Calculated properties

With hybrid DFT (HSE06), we obtain for PbSnS2 [Pmmn] (on the lattice of PbSnSe2) a computed minimum vertical band gap of 0.864 eV.
Calculations on GaAl3BAs5 [R3m] with hybrid DFT (HSE06) yield a computed minimum vertical band gap of 0.983 eV.
Calculations on LaIn2AuO6 [P-1] with DFT (r2SCAN) yield a computed minimum vertical band gap of 2.384 eV.
With DFT-PBEsol, we obtain for SrHN [Pnma] a computed minimum vertical band gap of 1.975 eV.
Calculations on alpha-PbO2-type GeO2 [Pbcn] (+4.5% shear strain between [010] and [100]) with TPSSh yield a computed minimum vertical band gap of 3.293 eV. As measured, unstrained GeO2 (rutile, P42/mnm) has a band gap of 4.68 eV (10 K, optical absorption).
Calculations on InAlBP3 [Cm] (+2.4% uniaxial strain along [010]) with hybrid DFT (HSE06) yield a computed minimum vertical band gap of 1.466 eV.
Calculations on ordered In0.25Al0.75P [P3m1] with B1WC yield a computed minimum vertical band gap of 2.622 eV.
Calculations on Mg2SiO4 [Cmc21] with BLYP yield a computed minimum vertical band gap of 4.280 eV. In experiments on Mg2SiO4 (forsterite, Pnma), the optical gap is 7.5 eV (single crystal, onset of absorption, possibly excitonic, band gap may be higher, optical transmission).
With hybrid DFT (HSE06), we obtain for Cd4S2SeTe [Amm2] a computed minimum vertical band gap of 1.201 eV and an orientationally averaged effective hole mass (harmonic average) of 0.314 mₑ.
Calculations on AgCNTe [Pnnm] with GW (G₀W₀@HSE06) yield a computed minimum vertical band gap of 3.531 eV.
Calculations on Cd2AgInS4 [Cm] with hybrid DFT (HSE06) yield a computed minimum vertical band gap of 1.258 eV.
Calculations on Al3As2Sb [P31m] with DFT (r2SCAN) yield a computed minimum vertical band gap of 1.348 eV.
With r2SCANh, we obtain for MgHg3S2Te2 [Amm2] (on the lattice of CdHg3S2Te2) a computed minimum vertical band gap of 0.556 eV.
With PBEsol0, we obtain for Ba2HfS2Se2 [I4/mmm] a computed minimum vertical band gap of 2.007 eV.
With hybrid DFT (HSE06), we obtain for Pb2Sn2HgS5 [Cm] a computed minimum vertical band gap of 1.032 eV.
With EV93, we obtain for Al3AsSb2 [P3m1] (at 0.5 GPa) a computed minimum vertical band gap of 0.792 eV.
Calculations on CsScTe2 [Ama2] with B3PW91 yield a computed minimum vertical band gap of 2.792 eV.
With DFT-PBEsol, we obtain for GaBNP [P3m1] (at 2 GPa) a computed minimum vertical band gap of 0.483 eV.
With AM05, we obtain for FrGaO2 [I-42d] (on the lattice of FrInO2) a computed minimum vertical band gap of 1.547 eV.
With LAK, we obtain for CdAs2PbO6 [R3] (on the lattice of CdSb2PbO6) a computed minimum vertical band gap of 1.349 eV.
Calculations on LaAgCdSb2 [P3m1] (at 4 GPa) with MN15-L (remark: doubtful: the gap is so narrow that the bands may be crossed or inverted) yield a computed minimum vertical band gap of 0.718 eV.
With WC, we obtain for LuO2 [Immm] a computed minimum vertical band gap of 3.345 eV.
With DD-RSH-CAM, we obtain for MgCdSn2P4 [I-4] a computed minimum vertical band gap of 1.555 eV.
Calculations on ordered Ga0.4Al0.6N [R3m] (at 6 GPa) with DFT (r2SCAN) yield a computed minimum vertical band gap of 3.588 eV. In experiments on Ga0.4Al0.6N (alloy, P63mc), the band gap is 5.0 eV (film, 10 K, band-edge photoluminescence peak).
With r2SCAN+SOC, we obtain for NaLaIn2Cl6 [R3] a computed minimum vertical band gap of 3.807 eV.
With DFT (r2SCAN), we obtain for In5GaAs6 [C222] a computed minimum vertical band gap of 0.164 eV.
Calculations on half-Heusler TiIrAs (+1% biaxial strain in the (001) plane) with PBE0 yield a computed minimum vertical band gap of 2.112 eV.
With DFT (LDA), we obtain for MgLuNS [P4/mmm] a computed minimum vertical band gap of 0.736 eV.
With hybrid DFT (HSE06), we obtain for Ca4Bi6O13 [Amm2] a computed minimum vertical band gap of 2.934 eV. Experiment gives it a band gap of 2.82 eV (powder, diffuse reflectance).
Calculations on SiO2 [P21/c] (+1.5% biaxial strain in the (100) plane, other dimensions held) with DD-r2SCANH yield a computed minimum vertical band gap of 10.50 eV. Measurements on unstrained SiO2 (P42/mnm) find an optical gap of 8.75 eV (single crystal, 290 K, optical absorption threshold).
With DD-RSH-CAM, we obtain for MgAgCl3 [R-3] a computed minimum vertical band gap of 6.508 eV.
With hybrid DFT (HSE06), we obtain for CdPb4S5 [Immm] (on the lattice of MgPb4S5) a computed minimum vertical band gap of 1.235 eV.